Calculated properties

Calculations on Cd3STe2 (Cm) with DFT (r2SCAN) yield a lattice constant a of 19.43 Å, a lattice constant b of 4.483 Å, a lattice constant c of 8.987 Å, a density of 5.448 g/cm³, a mean distance to the nearest neighbour of 2.669 Å and a β of the conventional cell of 103.4 °. With DFT-PBEsol, we obtain for Cl at the N position (Cl_N) (next to 6 Ti) in Ti3CrN4 (Pm-3m) (12.5% Cl) a lattice constant a of 4.290 Å, a mean distance from the doped site to its 6 nearest neighbours of 2.342 Å and a change in volume per atom of 8.448 %. With DFT (r2SCAN), we obtain for KCNS (Pbcm) a lattice constant a of 6.700 Å, a lattice constant b of 6.663 Å, a lattice constant c of 7.515 Å, a density of 1.924 g/cm³, a mean distance to the nearest neighbour of 1.737 Å and a shortest distance between two atoms of 1.181 Å. In experiments on it, a = 6.66, b = 6.635, c = 7.58 Å (diffraction, on the paper's own axes) and the density is 1.886 g/cm³ (orthorhombic). Calculations on a film with its surfaces parallel to the (111) planes of La3In (about 9 Å thick) with DFT-PBE yield a lattice constant a of 7.178 Å, a mean distance to the nearest neighbour of 3.443 Å and a height between the outermost atoms of 5.837 Å. Calculations on P at the B position (P_B) in RuB2-type osmium diboride (1 in 16) with DFT-PBE yield a lattice constant a of 2.958 Å, a lattice constant b of 4.765 Å, a lattice constant c of 4.104 Å, a mean distance from the doped site to its 3 nearest neighbours of 2.124 Å and a change in volume per atom of 3.965 %. Calculations on Pb at the Bi position (Pb_Bi) in BiTaSe4 (P-6m2) (under -1.5% of biaxial strain in the (0001) plane, 1 in 4) with PBE+D3(BJ) yield a lattice constant a of 3.503 Å, a lattice constant c of 13.37 Å, a mean distance from the doped site to its 6 nearest neighbours of 2.913 Å and a change in volume per atom of 0.600 %. Calculations on a substitutional Cu dopant (Cu_Ir) in fcc iridium (1 in 27) with DFT-PBEsol yield a lattice constant a of 3.827 Å, a mean distance from the doped site to its 12 nearest neighbours of 2.707 Å and a change in volume per atom of -0.461 %. Calculations on Ge5SiN8 (Pm) with DFT (r2SCAN) yield a lattice constant a of 7.966 Å, a lattice constant b of 3.052 Å, a lattice constant c of 7.980 Å and a β of the conventional cell of 119.9 °. With rev-vdW-DF2, we obtain for W2Mo2Se5Te3 (P3m1) a lattice constant a of 3.388 Å and a lattice constant c of 26.89 Å. Calculations on trirutile MgBi2O6 with DFT (r2SCAN) yield a lattice constant a of 4.843 Å, a lattice constant c of 9.760 Å, a density of 7.809 g/cm³, a mean distance to the nearest neighbour of 2.087 Å and a shortest distance between two atoms of 2.079 Å. In experiments on MgBi2O6 (P42/mnm), a = 4.826, c = 9.719 Å (powder). Calculations on Sn2Ge4Se3Te3 (Cm) with DFT-PBEsol (remark: doubtful) yield a lattice constant a of 7.131 Å and a lattice constant c of 7.326 Å. With DFT-PBE, we obtain for Cs2RbF3 (Fmmm) (under -1.2% of biaxial strain in the (110) plane ({100} on the underlying cubic axes)) a lattice constant a of 5.940 Å, a lattice constant b of 6.059 Å and a lattice constant c of 17.78 Å. With DFT-PBEsol, we obtain for In substituting for Ge in rutile GeO2 (P42/mnm) (1 in 8) a lattice constant a of 4.502 Å, a lattice constant c of 2.932 Å, a mean distance from the doped site to its 6 nearest neighbours of 2.077 Å and a change in volume per atom of 5.070 %. Calculations on N at the O position (N_O) in ZrO2 (zirconium dioxide) (P-3m1) (8.33% N) with r2SCAN+D3(BJ) yield a lattice constant a of 3.278 Å, a lattice constant c of 4.551 Å, a mean distance from the doped site to its 3 nearest neighbours of 2.187 Å and a change in volume per atom of 0.325 %. Calculations on Co at the Cu position (Co_Cu) in PtCuAl4 (P4/mmm) (1 in 4) with DFT-PBEsol yield a lattice constant a of 4.099 Å, a lattice constant c of 5.822 Å, a mean distance from the doped site to its 8 nearest neighbours of 2.422 Å and a change in volume per atom of -0.851 %. With DFT-PBE, we obtain for Pt substituting for Cu in Be4CuZn (F-43m) (25% Pt) a lattice constant a of 6.126 Å, a mean distance from the doped site to its 16 nearest neighbours of 2.573 Å and a change in volume per atom of 1.435 %. Calculations on HfS3 (P21/m) with PBE+D3(BJ) yield a lattice constant a of 5.045 Å, a lattice constant b of 3.573 Å, a lattice constant c of 8.875 Å, a density of 5.747 g/cm³, a mean distance to the nearest neighbour of 2.333 Å and a β of the conventional cell of 97.13 °. Experiment gives it a = 5.114, b = 3.608, c = 8.974 Å (monoclinic ZrSe3-type, powder XRD, on the paper's own axes) and a density of 5.7 g/cm³. With DFT-PBEsol, we obtain for CrTaO4 (Pmn21) a lattice constant a of 3.032 Å, a lattice constant b of 9.925 Å, a lattice constant c of 4.704 Å, a density of 6.968 g/cm³, a mean distance to the nearest neighbour of 1.907 Å and a shortest distance between two atoms of 1.857 Å. Calculations on Bi at the Ge position (Bi_Ge) (site 1 of 4) in Sn2Si3CGe4 (Imm2) (12.5% Bi) with DFT (r2SCAN) yield a lattice constant a of 3.975 Å, a lattice constant b of 3.952 Å, a lattice constant c of 28.29 Å, a mean distance from the doped site to its 4 nearest neighbours of 2.643 Å and a change in volume per atom of 4.091 %. Calculations on Ga substituting for Al in B20 PtAl (P213) (12.5% Ga) with DFT-PBE yield a lattice constant a of 4.923 Å, a mean distance from the doped site to its 7 nearest neighbours of 2.652 Å and a change in volume per atom of 0.389 %. Calculations on Nb substituting for Mo (site 2 of 2) in WMo3N4 (P-3m1) (1 in 12) with DFT-PBEsol yield a lattice constant a of 2.836 Å, a lattice constant c of 11.38 Å, a mean distance from the doped site to its 6 nearest neighbours of 2.208 Å and a change in volume per atom of 0.438 %. With r2SCAN+D3(BJ), we obtain for Mo4S3Se5 (P3m1) a lattice constant a of 3.250 Å and a lattice constant c of 25.50 Å. With DFT-PBEsol, we obtain for Sc2GaAlN4 (P3m1) a lattice constant a of 3.319 Å, a lattice constant c of 10.50 Å, a density of 4.022 g/cm³, a mean distance to the nearest neighbour of 1.975 Å and a mean distance from Ga to its 4 nearest neighbours of 1.991 Å. Calculations on As at the N position (As_N) (site 1 of 4) in Ga2InN3 (R3) (1 in 12) with DFT (r2SCAN) yield a lattice constant a of 5.858 Å, a lattice constant c of 16.37 Å, a mean distance from the doped site to its 4 nearest neighbours of 2.394 Å and a change in volume per atom of 5.865 %.